DFT results

TM run on Pd4Pt2TiZr (P4/mmm) finished: calculated band gap Eg = 0.00 eV
DFT (PBEsol) run on IrNiCo8 (P3m1) finished: calculated band gap Eg = 0.00 eV
DFT (PBEsol) run on InBr (Cmcm), ε_biax = -1.5% in the (010) plane (remark: doubtful) finished: calculated band gap Eg = 0.44 eV [observed: unstrained InBr (Cmcm): band gap = 2.13 eV (single crystal, 2 K, wavelength-modulated absorption)]
LDA (VWN) run on Co2RuTa (I4/mmm), biaxially strained by +1.6% in the (001) plane, cell otherwise fixed finished: calculated band gap Eg = 0.00 eV
hybrid DFT (HSE06) run on beta-HgS (F-43m), ε_biax = +1.5% in the (001) plane finished: calculated band gap Eg = 0.33 eV [observed: HgS (F-43m): optical gap = 0.54 eV (film, absorption edge from transmission and reflection)]
MS2 run on RuPt2NiAl4 (Cmmm) finished: calculated band gap Eg = 0.00 eV
HSE06+D3(BJ) run on GaAuSSe (P3m1), using the InGaSSe cell parameters finished: calculated band gap Eg = 0.00 eV
hybrid DFT (HSE06) run on Ga4Al3P3As4 (Imm2) finished: calculated band gap Eg = 2.02 eV
v2-sregTM run on Pt7Zr (Fm-3m), uniaxial strain ε = -1.5% along [111] finished: calculated band gap Eg = 0.00 eV
HSE06+D3 run on SnHf2SSe5 (P3m1) finished: calculated band gap Eg = 1.11 eV
GW (G0W0 from r2SCAN) run on GeSi3O8 (Cmmm) finished: calculated band gap Eg = 7.04 eV
r2SCANh run on AuAgRb8Br6 (Immm) finished: calculated band gap Eg = 2.99 eV
hybrid DFT (HSE06) run on BaSn2Te3 (P-3m1), +2.4% uniaxial strain along [0001], other dimensions held finished: calculated band gap Eg = 1.04 eV
hybrid DFT (HSE06) run on AlPdLa (Pnma) finished: calculated band gap Eg = 0.00 eV
HISS run on Ge4Si7C (P3m1), ε_biax = +0.75% in the (0001) plane finished: calculated band gap Eg = 0.18 eV
DFT-LDA run on In6NSb2PAs2 (Cm), ε_biax = -1.2% in the (001) plane finished: calculated band gap Eg = 0.00 eV
hybrid DFT (HSE06) run on AgCdGaTe3 (P1), Cm order with 71% unlike pairs finished: calculated band gap Eg = 0.72 eV
r2SCANh run on HfSn3S3Se5 (P3m1), ε_biax = +2% in the (0001) plane finished: calculated band gap Eg = 1.51 eV
HSE06@PBE run on Ga5PAs4 (Imm2), +3% biaxial strain in the (001) plane finished: calculated band gap Eg = 0.98 eV [observed: unstrained GaP0.2As0.8 (alloy, F-43m): band gap = 1.65 eV (300 K, direct, electroreflectance)]
hybrid DFT (HSE06) run on InMnAu2 (Fm-3m) finished: calculated band gap Eg = 0.00 eV
PBEsol+DMFT run on CoIr2Fe (Pmmn), biaxially strained by +2% in the (001) plane, cell otherwise fixed finished: calculated band gap Eg = 0.00 eV
hybrid DFT (HSE06) run on In4As3Sb (P-4m2) finished: calculated band gap Eg = 0.22 eV
HSE06+D3 run on C11H8BrN3O (P-1), P = 2 GPa finished: calculated band gap Eg = 3.06 eV
DFT (r2SCAN) run on ZnCu2Sc (P4/mmm) finished: calculated band gap Eg = 0.00 eV
DFT (r2SCAN) run on GaBr2I (P6_3/mmc) finished: calculated band gap Eg = 1.18 eV
hybrid DFT (HSE06) run on Cs5AuAsP (R3m) finished: calculated band gap Eg = 1.45 eV
TASK run on Hg3Al2Se6 (R3) finished: calculated band gap Eg = 1.69 eV
vdW-DF-C09 run on Cu5AgRu2 (P3m1), using the Ru2NiCu5 cell parameters finished: calculated band gap Eg = 0.00 eV
DFT-LDA run on Zr2NiAu (Pmc21) finished: calculated band gap Eg = 0.00 eV
hybrid DFT (HSE06) run on ReO3-type WO3 finished: calculated band gap Eg = 1.69 eV [observed: WO3 (P21/c): band gap = 2.7 eV (indirect)]
sX-LDA run on KRbU2O6 (Fm-3m) finished: calculated band gap Eg = 3.52 eV
PBEsol+D3 run on B4P2AsSb (P3m1) (remark: doubtful: the gap is so narrow that the bands may be crossed or inverted) finished: calculated band gap Eg = 0.02 eV